{"compound": "NaCuSe", "space_group": "P4/nmm", "system": "+1.6% (110) biaxial strain", "method": "DFT-PBE", "frequency of the lowest Γ-point optical mode (negative values denote imaginary frequencies) [cm-1]": 40.67}
{"compound": "Al₄PAs₃", "space_group": "Amm2", "method": "DFT (LDA)", "electron effective mass [m0]": 0.30}
{"compound": "TiMoSSe₃", "space_group": "P3m1", "system": "-1% (0001) biaxial strain", "method": "GFN1-xTB (tight binding)", "remark": "doubtful: it relaxed to a cell whose proportions differ from the given one's by over 8%", "density of states within about 0.4 eV of the Fermi energy [states/eV per atom]": 0.460, "strain energy [meV per atom]": 1.352, "average in-plane stress (tensile positive) [GPa]": -1.472}
{"compound": "EuZn₂CSe", "space_group": "P3m1", "system": "-3% (0001) biaxial strain", "method": "DFT-PBE", "lattice strain Δd/d0 of the (0001) planes [%]": 2.146}
{"compound": "Hf₆Mn₁₆GeSi₆", "space_group": "R3m", "method": "DFT-PBE", "heat of formation [eV atom⁻¹]": -0.45}
{"compound": "FeCo₂Pd", "space_group": "P4/mmm", "method": "DFT (LDA)", "density of states within about 0.2 eV of the Fermi energy [states/eV per atom]": 1.006, "average electron speed at the Fermi level [10⁵ m/s]": 2.902, "spin polarization P close to the Fermi level [%]": -47.16, "largest local magnetic moment (spin contribution) [μ_B]": 2.581}
{"compound": "FePO4", "space_group": "Cmcm", "system": "spins ferromagnetic", "method": "DFT-PBEsol", "magnetic moment per atom [μ_B/atom]": 0.81}
{"compound": "Ga₃PAs₂", "space_group": "P3m1", "method": "PBE0@PBE", "computed smallest direct gap [eV]": 2.321}
{"compound": "HfC", "space_group": "P3m1", "method": "rev-vdW-DF2", "atomic volume [Å^3/atom]": 14.2}
{"compound": "Sr2ScNbO6", "space_group": "P4/mmm", "method": "DFT (r2SCAN)", "heat of formation [eV atom⁻¹]": -3.36}
{"compound": "Sn4S2SeTe", "space_group": "Pm", "method": "r2SCAN+rVV10", "density ρ [g cm⁻³]": 5.623, "average distance from each atom to its closest neighbor [Å]": 2.682, "unit-cell parameter a [Å]": 4.681, "unit-cell edge length b [Å]": 4.103, "lattice constant c [Å]": 11.46, "angle between the a and c axes of the conventional cell [°]": 90.22}
{"compound": "Fe₃Ni₄Hg", "space_group": "Pmmm", "system": "+1.6% (001) biaxial strain", "method": "DFT-PBE", "unit-cell parameter a [Å]": 3.706, "unit-cell edge length b [Å]": 3.783, "lattice constant c [Å]": 7.189, "density ρ [g cm⁻³]": 9.932, "average distance from each atom to its closest neighbor [Å]": 2.515, "shortest center-to-vertex distance in the Fe coordination polyhedron [Å]": 2.455}
{"compound": "W₂CoNi", "space_group": "Pmmm", "method": "revTPSS", "remark": "doubtful: it includes the strain energy of another functional's geometry", "heat of formation [eV atom⁻¹]": 0.07}
{"compound": "InGaAl₂O₆", "space_group": "R3", "system": "R3 ordered phase, 88% dissimilar pairs", "method": "SevenNet-l3i5 (machine-learned potential)", "atomic volume [Å^3/atom]": 10.1}
{"compound": "NbMoSi", "space_group": "P-62m", "method": "PET-OMat-S (machine-learned potential)", "frequency of the lowest Γ-point optical mode (negative values denote imaginary frequencies) [cm-1]": 79.53}
{"compound": "Hf5C2N3", "space_group": "R-3m", "system": "-1.2% biaxial strain in the (0001) plane", "method": "DFT-PBE", "density of states within about 0.2 eV of the Fermi energy [states/eV per atom]": 0.228, "strain energy [meV per atom]": 6.129, "average in-plane stress (tensile positive) [GPa]": -6.767}
{"compound": "anatase TiO₂", "system": "+3% equibiaxial strain in (001), other strain components zero", "observed": "unstrained TiO2 (anatase, I41/amd): smallest direct gap 3.98 eV (experiment quoted from earlier work)", "method": "GW (G0W0@PBEsol)", "computed smallest direct gap [eV]": 3.795}
{"compound": "cubic CsPbF3", "space_group": "Pm-3m", "observed": "volume 22.12 Å³/atom (diffraction)", "method": "DFT-PBE", "atomic volume [Å^3/atom]": 23.9}
{"compound": "CdTe", "space_group": "P6₄22", "system": "under uniaxial strain of -2% in the [0001] direction", "observed": "unstrained CdTe (F-43m): volume 34.01 Å³/atom (diffraction)", "method": "DFT-PBEsol", "atomic volume [Å^3/atom]": 30.4}
{"compound": "Li₂ZnSnSe₄", "space_group": "I-4", "observed": "Li2ZnSnSe4 (Pc): band gap 2.0 eV (powder, diffuse reflectance)", "method": "optB88-vdW", "computed smallest direct gap [eV]": 1.312}
{"compound": "GaTaO₄", "space_group": "Cmc2₁", "system": "+1% (010) biaxial strain", "method": "DFT-PBE", "electron effective mass [m0]": 0.66}
{"compound": "W₂MoS₄Se₂", "space_group": "P3m1", "method": "HSE06@PBE", "computed electronic band gap [eV]": 1.16}
{"compound": "Au₇Pd₃Sn₂Bi₃", "space_group": "P3m1", "method": "PET-OMAD-S (machine-learned potential)", "atomic volume [Å^3/atom]": 21.2}
{"compound": "PdPt3", "space_group": "R-3m", "method": "EAM (force field)", "G_Hill [GPa]": 63.44, "Young's modulus E in the Hill approximation [GPa]": 176.6, "single-crystal elastic constant C11 [GPa]": 373.8, "single-crystal elastic constant C12 [GPa]": 233.7, "single-crystal elastic constant C13 [GPa]": 218.5, "single-crystal elastic constant C33 [GPa]": 366.9}